{"compound": "ZnSb2", "space_group": "C2/c", "method": "r2SCAN", "volume [Å³ per atom]": 30}
{"compound": "NaLaSn2(P2S6)2", "space_group": "P1", "method": "r2SCAN", "volume [Å³ per atom]": 24}
{"compound": "Ti3Mo3Ga2", "space_group": "R32", "method": "r2SCAN", "volume [Å³ per atom]": 15}
{"compound": "Ca3ReN3", "space_group": "Cmcm", "method": "r2SCAN", "volume [Å³ per atom]": 16}
{"compound": "ZnThN2", "space_group": "P3m1", "method": "HSE06", "volume [Å³ per atom]": 16}
{"compound": "Li5Sr2Mg2O2F9", "space_group": "Cmcm", "method": "r2SCAN", "volume [Å³ per atom]": 11}
{"compound": "Ca6LaN2", "space_group": "P-3m1", "method": "vdW-DF-cx", "volume [Å³ per atom]": 29}
{"compound": "Cu2SiO3", "space_group": "Pmmn", "method": "r2SCAN+U+rVV10", "volume [Å³ per atom]": 10}
{"compound": "GeB3", "space_group": "Imma", "method": "r2SCAN", "volume [Å³ per atom]": 11}
{"compound": "Mg2BeP2", "space_group": "P6_3/mmc", "method": "HSE06", "volume [Å³ per atom]": 19}
{"compound": "LiBa3Ru2O9", "space_group": "Cmcm", "method": "r2SCAN", "volume [Å³ per atom]": 14, "lab value": "LiBa3Ru2O9 (P63/mmc): volume = 13.65 Å³/atom (293 K, diffraction)"}
{"compound": "TlNbI3BrCl2", "space_group": "P1", "method": "vdW-DF-cx", "volume [Å³ per atom]": 36}
{"compound": "KAl2GeAs", "space_group": "P-3m1", "method": "r2SCAN+rVV10", "volume [Å³ per atom]": 24}
{"compound": "Ac3ThBi4", "space_group": "Pm-3m", "method": "r2SCAN", "volume [Å³ per atom]": 39}
{"compound": "Fe3Rh2", "space_group": "R-3m", "method": "r2SCAN", "volume [Å³ per atom]": 13}
{"compound": "ZnSiAs2", "space_group": "P-42c", "method": "r2SCAN+rVV10", "volume [Å³ per atom]": 21}
{"compound": "La3YSb4Te4", "space_group": "Pmm2", "method": "r2SCAN+rVV10", "volume [Å³ per atom]": 30}
{"compound": "MgNb2O4", "space_group": "Pmma", "method": "r2SCAN+rVV10", "volume [Å³ per atom]": 11}
{"compound": "Li2TaNbO4", "space_group": "Pmma", "method": "r2SCAN", "volume [Å³ per atom]": 10}
{"compound": "ZnH2", "space_group": "Cmce", "method": "rev-vdW-DF2", "volume [Å³ per atom]": 10}
{"compound": "O3-NaRhO2", "space_group": "R-3m", "method": "r2SCAN", "volume [Å³ per atom]": 11, "lab value": "volume = 10.75 Å³/atom (diffraction)"}
{"compound": "B2 TiCo", "space_group": "Pm-3m", "system": "NSP calculation", "method": "r2SCAN", "volume [Å³ per atom]": 13}
{"compound": "In2Ge3SiS2", "space_group": "P3m1", "method": "r2SCAN+rVV10", "volume [Å³ per atom]": 24}
{"compound": "Zr5NCl3", "space_group": "P-3m1", "method": "r2SCAN", "volume [Å³ per atom]": 21}